Computed values

HSE06+D3 run on CF4 phase II, at 6 GPa finished: computed band gap = 12.79 eV
MACE-MPA-0+D3(BJ) (machine-learned potential) run on Cu2B2SSe3 in Pc, monoclinic finished: E_form = -0.20 eV per atom
mBEEF run on BeHgGe2N4 in C222, orthorhombic finished: atomic volume = 16.2 A^3/atom
DFT (PBEsol) run on CsTlCu2I4 in I222, orthorhombic finished: E_form = -0.68 eV per atom
DFT (PBEsol) run on Ba2WO5 in Pnma, orthorhombic, strained +0.75% in shear between [001] and [100] finished: harmonic mean of the directional hole effective masses = 4.573 mₑ, E_strain = 0.139 meV per atom, shear stress component = 0.375 GPa
DFT (PBEsol) run on Co7Ag in Fmm2, orthorhombic, (001) plane strained biaxially by +3% finished: unit cell dimension a = 5.165 Å, unit-cell parameter b = 8.363 Å, cell length c = 8.541 Å, volumetric mass density = 9.370 g/cm³, average nearest-neighbor distance = 2.448 Å, minimum first-shell distance around Ag = 2.483 Å
r2SCAN meta-GGA run on BaSrNi6 in R-3m, rhombohedral, at 2 GPa finished: unit cell dimension a = 4.035 Å, cell length c = 30.85 Å, volumetric mass density = 6.611 g/cm³, average nearest-neighbor distance = 2.465 Å, minimum first-shell distance around Sr = 2.788 Å, longest Sr–neighbour distance in the first coordination sphere = 2.788 Å
HSE06 hybrid DFT run on Pb3SSe2 in C2/m, monoclinic, C2/m-ordered finished: relative energy vs. C2/c ordering = -1.178 meV per atom
HSE06 hybrid DFT run on LiMgLa2Rh2Si4 in C222 (remark: doubtful: it includes the strain energy of another functional's geometry) finished: E_form = -0.82 eV per atom
r2SCAN meta-GGA run on AgCrRh2 in P4/mmm, tetragonal (remark: doubtful: a missing or small moment may come from starting with too little spin, or none) finished: atomic volume = 14.0 A^3/atom
WC run on CaFeNiSi2 in I-4m2 (remark: doubtful: the average over energy may be far from the value at the Fermi level itself, and can even change the other way) finished: DOS near E_F (about ±0.2 eV) = 0.509 states/eV per atom
DFT (PBEsol) run on TaCo2 in I41/amd, tetragonal finished: atomic volume = 12.3 A^3/atom [measured: TaCo2 (Fd-3m): volume 12.59 Å³/atom (diffraction)]
r2SCAN meta-GGA run on La2SeH4 in R-3m, rhombohedral finished: E_form = -1.17 eV per atom
PET-OMat-S (machine-learned potential) run on TaCoPd6 in P-6m2, hexagonal finished: Hill shear modulus = 63.28 GPa, modulus of elasticity (Hill average) = 170.3 GPa, c11 = 282.0 GPa, c12 = 136.8 GPa, c13 = 126.4 GPa, c33 = 316.2 GPa
DFT (PBEsol) run on Li2SnGeSe4 in I-42m, tetragonal finished: lowest optical-branch frequency at the BZ center (negative for an imaginary mode) = -56.79 1/cm, average ε_∞ = 11.79, orientationally averaged refractive index in the long-wavelength limit = 3.433
DFT (PBEsol) run on CaSbO3 in R-3, rhombohedral finished: static relative permittivity = 31.6